PET-OMat-S (machine-learned potential) run on AuBi3 (P4/mmm) finished: ΔEf = 0.24 eV atom⁻¹
GGA-PBE run on InGa3O6 (Cm), +0.8% uniaxial strain along [001] (remark: doubtful: the differences between the cells may be largely numerical noise or rounding) finished: hole effective mass (harmonic mean over directions) = 3.528 mₑ
r2SCAN meta-GGA run on cubic perovskite lanthanum aluminium oxide finished: calculated band gap Eg = 3.97 eV; vs experimental value: LaAlO3 (amorphous): band gap 5.6 eV
r2SCAN+rVV10 run on LaPb2TaO6 (Amm2) finished: CBM effective mass = 0.51 mₑ
GGA-PBE run on fluorite-type niobium dihydride (Fm-3m) finished: minimum optical phonon frequency ω_min at the Γ point (imaginary modes negative) = 1065 cm⁻¹
GGA-PBE run on GeSSe (Imma) finished: mass density = 4.644 g/cm^3, average nearest-neighbor distance ⟨dNN⟩ = 2.497 angstrom, lattice constant a = 7.002 angstrom, lattice constant b = 7.387 angstrom, lattice parameter c = 10.16 angstrom, avg. NN distance at the Ge site (6 neighbors) = 2.521 angstrom; vs experimental value: GeSSe (α): density 4 g/cm³
HSE06 hybrid DFT run on MoSn2 (P6222), -1.6% biaxial strain in the (0001) plane finished: calculated band gap Eg = 0.74 eV
GGA-PBE run on Ba2ZrNbO6 (P4/mmm), +2% uniaxial strain along [100] finished: atomic volume = 14.7 A^3/atom
MS2 run on GaAlAsSb (P3m1) finished: hole effective mass (harmonic mean over directions) = 0.174 mₑ
MACE-MPA-0 (machine-learned potential) run on NaCl-type stannous selenide (remark: doubtful: it includes the strain energy of another functional's geometry) finished: relative total energy (Cmcm phase taken as zero) = -6.43 meV atom⁻¹
GGA-PBE run on Al2GaP2As (P3m1), -3% biaxial strain in the (10-10) plane finished: hole effective mass (harmonic mean over directions) = 0.215 mₑ, energy difference ΔE with respect to the unstrained lattice = 20.16 meV atom⁻¹, direction-averaged in-plane stress σip (positive for tension) = -5.044 GPa
GGA-PBEsol run on CuTiS2 (P-3m1) (remark: doubtful: it includes the strain energy of another functional's geometry) finished: ΔEf = -0.99 eV atom⁻¹
PBE+U run on Cs2LiFe3F12 (C2/m) finished: ΔEf = -2.87 eV atom⁻¹
GGA-PBEsol run on Pt (platinum) (Im-3m) (remark: doubtful: it includes the strain energy of another functional's geometry) finished: total energy with respect to the face-centered cubic phase = 105.8 meV atom⁻¹
optB88-vdW run on FeNiB (Fmmm), -1% biaxial strain in the (010) plane finished: D(E) averaged from about 0.2 eV below to about 0.2 eV above EF = 0.829 states/eV per atom, electron spin polarization in an energy window around EF = -10.94 %, largest local spin magnetic moment μ_spin = 1.689 Bohr magnetons
PBE+D3(BJ) run on WMo3S8 (Cm), +1.5% uniaxial strain along [001], other dimensions held finished: static dielectric constant = 12.9
GGA-PBEsol run on InAlSb2 (P3m1) (remark: doubtful: the gap is so narrow that the bands may be inverted) finished: CBM effective mass = 0.03 mₑ
PET-OMAD-S+D3(BJ) (machine-learned potential) run on Sb2Te3 (diantimony tritelluride) (Pnma) finished: GH = 15.01 GPa, Hill-averaged Young's modulus = 39.67 GPa, Poisson's ratio (Voigt–Reuss–Hill average) = 0.322; vs experimental value: Sb2Te3 (R-3m): shear modulus 18 GPa (polycrystal, 300 K, resonant ultrasound), Young's modulus 45 GPa (polycrystal, 300 K, resonant ultrasound)
r2SCAN+D3(BJ) run on TaCl2I2 (Immm) finished: ΔEf = -1.24 eV atom⁻¹
GW (G0W0@PBE) run on Ga2PAs (Pmn21) finished: calculated lowest direct band-gap energy E_dir = 1.679 eV; vs experimental value: GaP0.5As0.5 (alloy, F-43m): smallest direct gap 2.04 eV (polycrystal, 1e+17 carriers per cm³, 300 K, electroreflectance)
GGA-PBE run on TiTa2NbC4 (Cm), +3% biaxial strain in the (010) plane finished: atomic volume = 11.5 A^3/atom
GGA-PBE run on LiTaO3 (R-3c) finished: mass density = 7.199 g/cm^3, average nearest-neighbor distance ⟨dNN⟩ = 1.987 angstrom, lattice constant a = 5.224 angstrom, lattice parameter c = 13.81 angstrom, avg. NN distance at the Ta site (6 neighbors) = 1.998 angstrom; vs experimental value: a = 5.22, c = 13.763 Å (trigonal); LiTaO3 (3m, R3c): density 7.45 g/cm³ (single crystal)
rev-vdW-DF2 run on cotunnite-type SnCl2 (Pnma), +4.5% biaxial strain in the (100) plane finished: lattice constant a = 7.431 angstrom, lattice constant b = 4.580 angstrom, lattice parameter c = 9.601 angstrom, mass density = 3.854 g/cm^3, average nearest-neighbor distance ⟨dNN⟩ = 2.733 angstrom, minimum first-shell distance around Sn = 2.680 angstrom; vs experimental value: SnCl2 (Pnma): a = 7.793, b = 4.43, c = 9.207 Å (diffraction, on the paper's own axes); unstrained SnCl2 (Pnma): density 3.95 g/cm³ (given as specific gravity)
PET-OMat-S+D3(BJ) (machine-learned potential) run on ZrSnSe4, 2D slab, +1.5% biaxial strain in its plane (remark: without LO-TO splitting) finished: highest optical phonon frequency at Γ = 247 cm⁻¹
r2SCAN+D3(BJ) run on In2SeS (P-3m1) finished: hole effective mass (harmonic mean over directions) = 0.259 mₑ
GGA-PBE run on AuZn2Sn2 (Ccc2) finished: longest Au bond length in the first coordination shell = 2.886 angstrom
DFT-LDA run on CdNi3O4 (Pm-3m), +1% uniaxial strain along [111] (remark: doubtful) finished: largest local spin magnetic moment μ_spin = 0.000 Bohr magnetons
r2SCAN+rVV10 run on NbW2MoSe8 (P-6m2) finished: mass density = 7.821 g/cm^3, average nearest-neighbor distance ⟨dNN⟩ = 2.547 angstrom, lattice constant a = 3.341 angstrom, lattice parameter c = 26.10 angstrom, avg. NN distance at the Se site (3 neighbors) = 2.547 angstrom
r2SCAN meta-GGA run on SnGeRhVTe6, 2D slab, +1.2% biaxial strain in its plane (remark: doubtful) finished: E_vac − E_VBM = 5.18 eV
MACE-MPA-0 (machine-learned potential) run on Sc2GaAlO6 (R3) finished: GH = 84.42 GPa, Hill-averaged Young's modulus = 220.1 GPa, elastic constant C11 = 322.0 GPa, elastic constant C12 = 149.7 GPa, elastic constant C13 = 110.4 GPa, elastic constant C33 = 300.6 GPa
GGA-PBEsol run on GeS (germanium(II) sulfide) (R3m) finished: calculated lowest direct band-gap energy E_dir = 0.441 eV; vs experimental value: GeS (Pnma): smallest direct gap 1.6 eV (single crystal, room-temperature absorption)
GGA-PBE run on PdNiGeSi (Pmm2), at 1.5 GPa finished: D(E) averaged from about 0.2 eV below to about 0.2 eV above EF = 0.311 states/eV per atom, ⟨vF⟩ = 6.176 10⁵ m/s